In the lab, bulk LaNbO4 (monoclinic fergusonite, C2/c) shows a band gap of 4.35 eV (powder, UV-vis diffuse reflectance). When the (010) face of LaNbO4 (P2/c) (17.0 Å film) is calculated with HSEsol+SOC, the calculated Eg^dir is 5.094 eV. Experimentally, O3SnSr (Pnma) has a band gap of 4.16 eV. We ran MS-B86bl on O3SnSr (Imma) and found that its calculated width of the largest electronic gap close to EF is 2.236 eV and its calculated ε(lowest unoccupied) − ε(highest occupied) is 2.236 eV. When a neutral Ge-on-Pt antisite defect in GaGePt (F-43m) (24-atom cell, from the pure elements) is calculated with PBEsol (remark: doubtful), the energy of formation is 2.0 eV. When Au4Ca2Ga4LaSr (C2/m) is calculated with SOGGA (remark: doubtful: it includes the strain energy of another functional's geometry), the heat of formation is -0.7 eV atom⁻¹. We ran HSE06 on Sr3MgHf2Zr2Sb8 (C2/m) (remark: doubtful: it includes the strain energy of another functional's geometry) and found that its heat of formation is -0.8 eV atom⁻¹. We ran PBEsol on the (101) surface of Hf5Te4 (I4/m) (14.1 Å film) and found that its E_vac − EF is 3.7 eV. We ran LAK on the (001) face of BaO4Te (P21/c) (6.8 Å film) and found that its valence band maximum below the vacuum level is 5.6 eV. We ran HSE06 on Ca substituting for Cd in α-Cs2CdI4 (P21/m) (1 in 4) and found that its calculated width of the largest electronic gap close to EF is 4.036 eV and its calculated ε(lowest unoccupied) − ε(highest occupied) is 4.036 eV.